With r²SCAN, we obtain for CsAlSe2 (cesium aluminum selenide) (C2/c, #15) (remark: without LO-TO splitting) a highest zone-center phonon of 441 cm⁻¹.

Calculations on Sc3AlO (Pm-3m) with r²SCAN (remark: without LO-TO splitting) yield a highest zone-center phonon of 497 cm⁻¹.

With rVV10, we obtain for Se (C2/m) (at 1 GPa) (remark: without LO-TO splitting) a highest zone-center phonon of 347 cm⁻¹. Experimentally, Se (P3221) at ambient pressure has a highest zone-centre phonon of 237 cm⁻¹ (Raman-active A1 mode).

Calculations on Cd2 Mg1 S2 Se1 (Imm2, #44) (under 3 GPa pressure) with HSE (remark: without LO-TO splitting) yield a highest zone-center phonon of 361 cm⁻¹.

With GGA-PBEsol, we obtain for BaSe2S (P-421m) (-2% uniaxial strain along [100]) (remark: without LO-TO splitting) a highest zone-center phonon of 355 cm⁻¹.

Calculations on the Hf-Ag-Cu compound Hf4AgCu (P4/mmm, #123) with HSE (remark: without LO-TO splitting) yield a highest zone-center phonon of 162 cm⁻¹.

Calculations on Cs2ZnF5 (cesium zinc fluoride) (P4/mmm, #123) (biaxially strained by -2% in the (001) plane) with GGA-PBEsol (remark: without LO-TO splitting) yield a highest zone-center phonon of 466 cm⁻¹.

Calculations on the Ti-Rh compound TiRh5 (Cmmm, #65) (uniaxial [001] strain of +2%, laterally clamped) with GGA-PBEsol (remark: without LO-TO splitting) yield a highest zone-center phonon of 252 cm⁻¹.

Calculations on Ag2BiAsO6 (C2) (+2.4% uniaxial strain along [100], other dimensions held) with r²SCAN (remark: without LO-TO splitting) yield a highest zone-center phonon of 631 cm⁻¹.

With HSE, we obtain for the Sc-Ni compound ScNi5 (Cmmm, #65) (remark: doubtful; without LO-TO splitting) a highest zone-center phonon of 270 cm⁻¹.

Calculations on HfZr5Ga3N3 (hafnium zirconium gallium nitride) (Cm, #8) with GGA-PBEsol (remark: without LO-TO splitting) yield a highest zone-center phonon of 544 cm⁻¹.

Calculations on Hf3NbC4 (hafnium niobium carbide) (Pmmm, #47) with PET-OMAD-S (machine-learned potential) (remark: without LO-TO splitting) yield a highest zone-center phonon of 668 cm⁻¹.

Calculations on Be1 S1 Se4 Zn4 (R3m, #160) with GGA-PBEsol (remark: without LO-TO splitting) yield a highest zone-center phonon of 525 cm⁻¹.

Calculations on In3GaP2Sb2 (Cm) (at 1 GPa) with r²SCAN (remark: without LO-TO splitting) yield a highest zone-center phonon of 328 cm⁻¹.

With PET-OMat-S (machine-learned potential), we obtain for the Ni-Al compound Ni7Al (I4/mmm, #139) ((100)-plane biaxial strain: +1.5%, cell clamped out of plane) (remark: without LO-TO splitting) a highest zone-center phonon of 315 cm⁻¹.

With MACE-MPA-0 (machine-learned potential), we obtain for ordered Ti0.2Hf0.8 (R-3m, #166) (remark: without LO-TO splitting) a highest zone-center phonon of 104 cm⁻¹.

With GGA-PBEsol, we obtain for K6Hg3O (C2/m) (at 3 GPa) (remark: without LO-TO splitting) a highest zone-center phonon of 314 cm⁻¹.

Calculations on lead dioxide (PbO2) (Pnnm, #58) with DFT-LDA (remark: without LO-TO splitting) yield a highest zone-center phonon of 639 cm⁻¹. Experiment gives PbO2 (P42/mnm) a highest zone-centre phonon of 653 cm⁻¹ (Raman).

With GGA-PBEsol, we obtain for RbNaMgO2 (rubidium sodium magnesium oxide) (C2/c, #15) (biaxially strained by +3% in the (001) plane) (remark: without LO-TO splitting) a highest zone-center phonon of 526 cm⁻¹.

With GGA-PBEsol, we obtain for Ta2Sn (I4/mmm) (remark: without LO-TO splitting) a highest zone-center phonon of 197 cm⁻¹.

With r²SCAN, we obtain for Zr2RhGe (zirconium rhodium germanide) (P2_1/m, #11) (remark: without LO-TO splitting) a highest zone-center phonon of 222 cm⁻¹.

With PET-MAD-S 1.6 (machine-learned potential), we obtain for C2 Hf1 Nb3 P2 (P3m1, #156) (remark: without LO-TO splitting) a highest zone-center phonon of 561 cm⁻¹.

With GGA-PBEsol, we obtain for Ca1 Mn1 O6 Si2 (R-3, #148) (ε_[11-20] = -3%, uniaxial) (remark: without LO-TO splitting) a highest zone-center phonon of 1046 cm⁻¹.

Calculations on Cd2PbS2Se (P1) (on the lattice of Cd2HgS2Se) with GGA-PBEsol (remark: without LO-TO splitting) yield a highest zone-center phonon of 262 cm⁻¹.